Li2TaPO6 in R3 was studied in PET-OMat-S (machine-learned potential), where its bulk modulus B0 equals 173 GPa.
AgAlS2 in P3m1 (+2% uniaxial strain along [1-100]) was studied in PBE+D3(BJ), where its hole effective mass (harmonic mean over directions) equals 0.689 m_0, its elastic strain energy equals 2.306 meV/atom and its stress along the uniaxial loading direction (positive for tension) equals 2.002 GPa.
barium tin zirconium oxide (BaSnZr2O6) in P4/mmm was studied in DFT-PBE, where its calculated VBM–CBM gap equals 3.02 eV.
Within DFT-r2SCAN, Rh2Bi intermetallic in Fm-3m is found to have a volume per atom of 19.5 Å^3/atom.
Within MS2, Sr3GeS in P3m1 is found to have a calculated smallest direct gap of 0.864 eV.
B2NP in P-6m2 was studied in DFT (LDA), where its single-crystal elastic constant C44 equals 13.03 GPa and its Poisson's ratio (Voigt–Reuss–Hill average) equals 0.281.
bismuth nickel oxide (Bi2Ni4O9) in P2_1 was studied in PBE+U, where its volume per atom equals 12.9 Å^3/atom.
wurtzite MgTe ((11-20) plane strained biaxially by +2.4%) was studied in GW (G0W0@PBE), where its calculated VBM–CBM gap equals 3.26 eV. Experiment gives unstrained MgTe (β, wurtzite, P63mc) a band gap of 3.49 eV (direct).
Cs3IBr2 in P-6m2 was studied in PBEsol+D3(BJ), where its hole effective mass (harmonic mean over directions) equals 2.086 m_0, its VRH shear modulus G equals 4.58 GPa, its aggregate Young's modulus Y (VRH) equals 12.36 GPa, its single-crystal elastic constant C11 equals 15.25 GPa and its single-crystal elastic constant C12 equals 11.97 GPa.
Within TASK, cesium yttrium mercury selenide (CsYHgSe3) in Cmcm ((001) plane strained biaxially by +2%) is found to have a hole effective mass (harmonic mean over directions) of 0.606 m_0.
monoclinic HfO2 in P2_1/c was studied in DFT-PBEsol, where its VRH shear modulus G equals 100.5 GPa, its aggregate Young's modulus Y (VRH) equals 257.7 GPa, its Poisson's ratio (Voigt–Reuss–Hill average) equals 0.281, its polycrystalline longitudinal elastic wave velocity vl equals 5.693 km s⁻¹ and its polycrystalline shear wave velocity equals 3.140 km s⁻¹. When it is measured, the shear modulus is 109.2 GPa (powder, sonic resonance at room temperature) and the Young's modulus is 283.6 GPa (powder, sonic resonance at room temperature). When HfO2 (phase not stated) is measured, the Poisson's ratio is 0.2.
Within EAM (force field), NiPt3Pd2Au2 intermetallic in Fmm2 ((010) plane strained biaxially by +1.5%) is found to have an elastic strain energy of 6.587 meV/atom and a direction-averaged in-plane stress σip (positive for tension) of 4.523 GPa.
Within DFT-PBE, VNbCSi in R3m is found to have a formation enthalpy of -0.43 eV/atom.
indium gallium aluminum oxide (InGa2AlO6) in R3 ([0001], [11-20] shear strain component = +1.12%) was studied in DFT-r2SCAN, where its electron effective mass equals 0.27 m_0.
bismuth phosphide (BiP) in F-43m was studied in DFT-PBE, where its formation enthalpy equals 0.34 eV/atom.
ordered Cd0.5Zn0.5O in P-6m2 (fixed MgZnO2 cell) was studied in DFT-PBE, where its single-crystal elastic constant C11 equals 272.4 GPa, its single-crystal elastic constant C12 equals 332.3 GPa, its single-crystal elastic constant C13 equals 178.1 GPa, its single-crystal elastic constant C33 equals 422.1 GPa and its single-crystal elastic constant C44 equals 31.18 GPa.